Simulation summary

compound, space group, system, lab value, theory, result
L21 Co2FeSi, -, "-3.6% uniaxial deformation along [001], cell otherwise fixed", "unstrained Co2FeSi (L2_1 full Heusler, Fm-3m): ordered moment 2.6 μB (for Fe, 300 K, XMCD at L2)", DFT (r2SCAN), DOS near E_F (about ±0.2 eV) 0.235 states/eV per atom; mean magnitude of the group velocity on the Fermi surface 7.174 10⁵ m/s; spin polarisation of the electronic states near the Fermi level 18.63 %; highest spin moment of any atom 3.094 μ_B; total energy per atom referenced to zero strain 16.61 meV per atom; uniaxial normal stress (compression negative) -13.90 GPa
Hf2PdSi2, Immm, -, -, HSEsol, DOS near E_F (about ±0.2 eV) 0.395 states/eV per atom